First-principles data

crystal  symmetry  system  functional  mean atomic volume [A^3/atom]  measured
KYbBr3  Pm-3m  -  ωB97X  36.3  -
Y₂TaN₃O  Immm  -  CHGNet 0.3.0 (machine-learned potential)  13.6  -
Al₅PtCo₂  I4/mmm  -  r2SCAN  13.1  -
La₂Zn₅Ga₃  P4̄m2  -  PBEsol  19.0  -
wurtzite-stannite Cu₂CdGeS₄  Pmn2₁  +0.5% biaxial strain in the (010) plane  r2SCAN  19.9  unstrained Cu2CdGeS4 (Pmn21): volume = 19.85 Å³/atom (diffraction)
CmPd₃  Pm3̄m  +3% uniaxial strain along [110]  PBEsol  17.3  -
NiPO4  I41md  -  MACE-MPA-0 (machine-learned potential)  8.9  -
InB₃N₄  Cm  -  PBEsol  10.2  -
rutile IrO₂  -  -  mBEEF  10.5  volume = 10.68 Å³/atom (diffraction)
ZrRuFeAl  F-43m  -  MACE-MPA-0 (machine-learned potential)  15.0  -
InGeP  P3m1  -  HSE06  24.8  -
Hf₂ZrSn₂Se₁₀  P3̄m1  -1% biaxial strain in the (0001) plane  r2SCAN+D3(BJ)  25.3  -